formula & space group & system & theory & remark & result & observed \\
\hline
MgScS2I & I-4m2 & at the lattice parameters of MgScSe2I & GGA-PBEsol & - & mean distance to the nearest neighbour 2.643 Å; mean distance from the S site to its 3 nearest neighbours 2.559 Å & - \\
ordered SnS0.25Se0.75 & Pm & - & rev-vdW-DF2 & - & formation energy -0.50 eV per atom & - \\
LiNiP2O7 & C2 & biaxially strained by -0.8% in the (100) plane & GGA-PBEsol & - & volume 9.9 Å³ per atom & - \\
columbite-type tin dioxide & - & uniaxially strained by -2.25% along [100], zero transverse strain & GGA-PBEsol & - & energy relative to the unstrained cell 4.915 meV/atom; uniaxial stress, positive in tension -5.881 GPa & - \\
ordered GaTe0.5S0.5 & R-3m & biaxially strained by -1% in the (10-10) plane & GGA-PBEsol & - & density of states within about 0.2 eV of the Fermi level 0.406 states/eV per atom; mean Fermi velocity 8.613 10⁵ m/s; energy relative to the unstrained cell 1.598 meV/atom; mean in-plane stress, positive in tension -0.993 GPa & - \\
Mg2CdO3 & Immm & +3% biaxial strain parallel to (001), zero out-of-plane strain & GGA-PBEsol & - & hole mass (harmonic mean over directions) 1.201 m_e; energy relative to the unstrained cell 19.47 meV/atom; mean in-plane stress, positive in tension 9.396 GPa & - \\
manganese disulfide & Fd-3m & - & rev-vdW-DF2 & - & formation energy -0.69 eV per atom & MnS2 (Pa-3): formation enthalpy = -225.71 kJ/mol (298 K) \\
Ta2NbC3 & P-62c & - & r²SCAN & - & calculated band gap 0.00 eV & - \\
rhombohedral BTO & - & biaxially strained by -1% in the (0001) plane & GW (G0W0@LDA) & - & calculated band gap 3.86 eV & BaTiO3 (P4mm): band gap = 3.3 eV (n-type) \\
GeSi4 & R3m & -0.75% biaxial strain in the (0001) plane & Tersoff (force field) & - & energy relative to the unstrained cell 1.523 meV/atom; mean in-plane stress, positive in tension -1.599 GPa & - \\
ordered MnS0.5Se0.5 & R-3m & - & GGA-PBEsol & - & lattice constant a 3.654 Å; lattice constant c 17.73 Å; density 5.370 g/cm³; mean distance to the nearest neighbour 2.538 Å & - \\
La2YAl3O9 & P4/mmm & - & optB88-vdW & - & calculated smallest direct gap 3.655 eV & - \\
GdPtHgMg & F-43m & at 1.5 GPa & GGA-PBE & - & net magnetic moment 1.78 μB per atom & - \\
sodium manganese trifluoride & Pm-3m & - & PET-OMat-S (machine-learned potential) & - & volume 14.9 Å³ per atom & NaMnF3 (Pnma): volume = 12.76 Å³/atom (diffraction) \\
Cd3InAlO6 & R3m & at the lattice parameters of Zn3InAlO6 & GGA-PBEsol & - & mean electron effective mass 0.14 electron masses & - \\
ordered Mg0.75Zn0.25Se & P-43m & - & AM05 & - & lowest optical phonon at the zone centre (negative if imaginary) 78.83 cm⁻¹ & - \\
NbReS2Se2 & P3m1 & - & PBE+D3(BJ) & - & volume 18.9 Å³ per atom & - \\
WMoO6 & P21 & -3% biaxial strain in the (001) plane, other dimensions held & HSE06@PBE & - & calculated band gap 3.03 eV & - \\
CaMg2Fe2O5 & Cm & - & PBE+U & - & net magnetic moment 0.00 μB per atom & - \\
ordered Ba0.5Sr0.5Si2 & P-3m1 & - & GGA-PBE & - & formation energy -0.37 eV per atom & - \\
NaLiCu2Se2 & P4mm & ε_[001] = +1.5%, uniaxial & PW91 & - & volume 18.4 Å³ per atom & - \\
Sr2ZrTiO6 & Pmm2 & at 6 GPa & GGA-PBEsol & - & mean electron effective mass 1.39 electron masses & - \\
TaReSSe3 & P3m1 & - & GGA-PBEsol & - & density of states within about 0.2 eV of the Fermi level 0.742 states/eV per atom; largest spin moment on one atom 0.101 μB & - \\
ZrSn2S6 & C2/m & -2.25% biaxial strain parallel to (001), zero out-of-plane strain & r2SCAN+D3(BJ) & - & hole mass (harmonic mean over directions) 0.693 m_e; energy relative to the unstrained cell 12.86 meV/atom; mean in-plane stress, positive in tension -4.061 GPa & - \\
BaSrZr2O6 & P4/mmm & at a pressure of 4.5 GPa & HSE06 & - & calculated smallest direct gap 4.874 eV & - \\
SrLiMnAs2 & I-4m2 & - & PET-OMat-S (machine-learned potential) & - & shear modulus (Hill average) 24.72 GPa; Young's modulus (Hill average) 62.19 GPa; elastic constant C11 90.17 GPa; elastic constant C12 20.23 GPa; elastic constant C13 29.17 GPa; elastic constant C33 54.54 GPa & - \\
iron & Fm-3m & alternating spin-up and spin-down (001) planes & GGA-PBE & - & density of states within about 0.4 eV of the Fermi level 1.297 states/eV per atom; energy relative to the ferromagnetic start -65.81 meV per Fe atom & - \\
ordered HgSe0.5Te0.5 & P3m1 & - & GGA-PBEsol & - & formation energy -0.15 eV per atom & - \\
Mg4CuO5 & R-3m & - & LDA & - & density of states within about 0.2 eV of the Fermi level 0.394 states/eV per atom; spin polarisation near the Fermi level -100 %; largest spin moment on one atom 0.582 μB & - \\
gallium phosphide & - & free-standing 2D crystal & GGA-PBE & - & lowest optical phonon at the zone centre (negative if imaginary) -89.32 cm⁻¹ & - \\
BaHfZn2 & P4/mmm & ε_[110] = -2%, uniaxial & SevenNet-l3i5 (machine-learned potential) & doubtful: it relaxed to a cell whose proportions differ from the given one's by over 8%; without LO-TO splitting & highest zone-center phonon frequency 159 cm⁻¹ & - \\
Sc4InN5 & R-3m & -1.5% biaxial strain in the (0001) plane & GGA-PBEsol & - & volume 11.2 Å³ per atom & - \\